Computed values

With r2SCAN, we obtain for dolomite-type MgCdC2O6 (R-3) (-4.5% uniaxial strain along [11-20], other dimensions held) (remark: doubtful) a hole mass (harmonic mean over directions) of 2.341 m_e. With r2SCAN+rVV10, we obtain for GeH4 (C2/c) a theoretical smallest direct gap of 1.605 eV. Calculations on CeV2 intermetallic (P6/mmm) with PBEsol (remark: without LO-TO splitting) yield a highest zone-center phonon frequency of 201 cm⁻¹. With SCAN, we obtain for AgTaO3 (silver tantalum oxide) (C2/m) (under an applied pressure of 1.5 GPa) a hole mass (harmonic mean over directions) of 1.337 m_e. With PBEsol, we obtain for KBaTa2O6 (potassium barium tantalum oxide) (Fm-3m) a bulk modulus of 201 GPa. Calculations on Sr2SbI (R-3m) with PBEsol (remark: without LO-TO splitting) yield a highest zone-center phonon frequency of 136 cm⁻¹. With r2SCAN, we obtain for Y3Ru2Zn4 intermetallic (C2/m) (+3% equibiaxial strain in (001), other strain components zero) a mean distance to the nearest neighbour of 2.705 Å, a shortest distance from Y to its first shell of neighbours of 2.917 Å and a longest distance from Y to its first shell of neighbours of 3.875 Å. Experimentally, Mo (Im-3m) has a volume of 15.58 Å³/atom (diffraction). Calculations on ω-Mo with r2SCAN yield a volume of 16.0 Å³ per atom. With PBEsol, we obtain for Nb2Ni7 (C2/m) a theoretical band gap of 0.00 eV. Calculations on C7H8O2Te (P-1) (at 1 GPa) with r2SCAN+D3(BJ) yield a longest distance from O to its first shell of neighbours of 1.429 Å and a change in volume of -7.045 %. Calculations on Nb2SN (P63/mmc) with PBEsol yield a theoretical band gap of 0.00 eV. Calculations on Mg5Zr4 intermetallic (I4/mmm) (+2% equibiaxial strain in (110)) with WC yield a density of states within about 0.2 eV of the Fermi level of 0.731 states/eV per atom. With vdW-DF-C09, we obtain for Sr2Pt3LiBi4 intermetallic (P-4m2) a density of states within about 0.2 eV of the Fermi level of 0.379 states/eV per atom. With r2SCAN, we obtain for SrIn2As2 (R-3m) a formation energy of -0.81 eV per atom. Calculations on NiAg5In4 intermetallic (C2/m) with HSEsol yield a volume of 19.9 Å³ per atom. Calculations on Hf8CoPd3 (P4/mmm) with v2-sregTM yield a density of states within about 0.4 eV of the Fermi level of 0.708 states/eV per atom, a spin polarisation near the Fermi level of -0.22 % and a largest spin moment on one atom of 1.061 μB. Calculations on BaSr3Cd4Bi4S2 (Amm2) (under an applied pressure of 6 GPa) with PET-OMAD-S (machine-learned potential) yield a volume of 27.5 Å³ per atom. With v2-sregTM, we obtain for VMoP2 (vanadium molybdenum phosphide) (P3m1) a theoretical band gap of 0.00 eV. Calculations on LaIrPd (Imma) (+4.5% biaxial strain in the (001) plane) with r2SCAN yield a density of states within about 0.2 eV of the Fermi level of 0.557 states/eV per atom, an energy relative to the unstrained cell of 27.80 meV/atom and a mean in-plane stress, positive in tension of 4.676 GPa. Calculations on V4Mo intermetallic (R-3m) with PET-OMat-S (machine-learned potential) yield a bulk modulus of 183 GPa. With r2SCAN+D3(BJ)-ATM, we obtain for Hf5C4O (Immm) a formation energy of -1.53 eV per atom. With r2SCAN, we obtain for MnBiO (manganese bismuth oxide) (R-3m) a net magnetic moment of 1.33 μB per atom. Calculations on NbIrSi (P-62m) with MACE-MPA-0 (machine-learned potential) yield a lowest optical phonon at the zone centre (negative if imaginary) of 79.79 cm⁻¹. Calculations on Pt2MoS6 (C2/m) with LDA yield a net magnetic moment of 0.16 μB per atom.